DFT results

crystal & space group & case & functional & remark & result & measured \\
\hline
AlGa₃PAs₃ & #156 & +1% biaxial strain in the (10-10) plane & BLYP & - & theoretical minimum direct band gap 0.805 eV & - \\
titanium orthosilicate & #47 & - & mBJ & - & theoretical minimum direct band gap 2.309 eV & - \\
Cd₃Se₂Te & #157 & - & HSE06 hybrid DFT & - & theoretical minimum direct band gap 1.317 eV & - \\
palmierite-type Nb₂Ba₃O₈ & - & - & DFT-LDA & - & theoretical minimum direct band gap 4.574 eV & - \\
In2Te2S3 & C2/m & - & r²SCAN+rVV10 & - & theoretical minimum direct band gap 1.039 eV & - \\
Lu₂MgSiSe₆ & #148 & - & HSE06 hybrid DFT & - & theoretical minimum direct band gap 1.404 eV & - \\
C8H6F3NO & P-1 & - & B3PW91 & - & theoretical minimum direct band gap 5.004 eV & - \\
Sn₂Ge₂SeTe₃ & #6 & +1.6% uniaxial strain along [010] & r²SCAN+rVV10 & - & theoretical minimum direct band gap 0.596 eV & - \\
C₅H₃I₂N & #42 & -0.75% uniaxial strain along [100] & mTASK & - & theoretical minimum direct band gap 4.477 eV & - \\
SnHgNa₂S₂Te₂ & #42 & +1% uniaxial strain along [001] & HSE06 hybrid DFT & - & theoretical minimum direct band gap 0.961 eV & - \\
Sn₄SrSe₄S & #71 & - & HSE06 hybrid DFT & - & theoretical minimum direct band gap 0.541 eV & - \\
LiAlSiGeO6 & P2 & - & evGW0@r²SCAN & - & theoretical minimum direct band gap 8.120 eV & - \\
CdNa₄As₂ & #166 & +2.4% biaxial strain in the (0001) plane & PBEsol+D3(BJ) & - & theoretical minimum direct band gap 0.538 eV & - \\
Hg2MgSeTe2 & P3m1 & - & Hartree-Fock & - & theoretical minimum direct band gap 5.920 eV & - \\
Pb6SSeTe4 & Cm & - & HISS+SOC & - & theoretical minimum direct band gap 0.462 eV & - \\
Al₂AgCuTe₄ & #1 & +3% biaxial strain in the (001) plane & EV93 & - & theoretical minimum direct band gap 0.220 eV & - \\
ordered Hf₀.₂₅Zr₀.₇₅O₂ & #1 & -0.75% biaxial strain in the (001) plane & HSE06@PBE & - & theoretical minimum direct band gap 6.110 eV & - \\
silver thiophosphate & #31 & -2.4% uniaxial strain along [010] & HSE06 hybrid DFT & - & theoretical minimum direct band gap 2.216 eV & unstrained Ag3PS4 (Pmn21): band gap = 2.43 eV (powder, diffuse reflectance) \\
MgCd₅Se₄Te₂ & #156 & - & PBE0 & - & theoretical minimum direct band gap 1.710 eV & - \\
Li8SnGeO8 & Amm2 & - & mBJ & - & theoretical minimum direct band gap 5.282 eV & - \\
Zn₃GeS₄ & #25 & - & HSE06 hybrid DFT & - & theoretical minimum direct band gap 2.506 eV; harmonic average of the effective mass of holes over crystal directions 0.794 m₀ & - \\
GeSi13 & Cm & - & DFT (PBEsol) & - & theoretical minimum direct band gap 0.624 eV & - \\
C34H44 & P-1 & at 1.5 GPa & evGW0@r²SCAN & - & theoretical minimum direct band gap 3.318 eV & - \\
Zn₄S₂SeTe & #156 & +2% uniaxial strain along [0001] & PBEsol+D3(BJ) & doubtful: the gap is so narrow that the bands may be crossed or inverted & theoretical minimum direct band gap 0.053 eV & - \\
Al5Ga2P6As & R3m & at 3 GPa & r2SCAN meta-GGA & - & theoretical minimum direct band gap 2.351 eV & - \\
β-tetrathiafulvalene (C₆H₄S₄) & - & at 1.5 GPa & GW (G₀W₀@r²SCAN) & - & theoretical minimum direct band gap 3.310 eV & - \\
SnZrSr₂O₆ & #12 & on the lattice of Sr2ZrTiO6 & DSH & - & theoretical minimum direct band gap 7.688 eV & - \\
silver cyanide & #160 & +0.5% biaxial strain in the (11-20) plane & DFT-LDA & doubtful: it relaxed to a cell whose proportions differ from the given one's by over 8% & theoretical minimum direct band gap 2.777 eV & - \\
HfZrPdS6 & P1 & - & r²SCAN+D3(BJ) & - & theoretical minimum direct band gap 1.105 eV & - \\
GaAl2Sb3 & P3m1 & - & LDA (VWN) & - & theoretical minimum direct band gap 0.418 eV & - \\
SnAlSb & #164 & - & r²SCAN+rVV10 & - & theoretical minimum direct band gap 0.678 eV & - \\
gold(III) chloride & #14 & +3% shear strain between [001] and [010] & M08-HX & - & theoretical minimum direct band gap 5.246 eV; median photon energy of the optical transitions 11.23 eV & - \\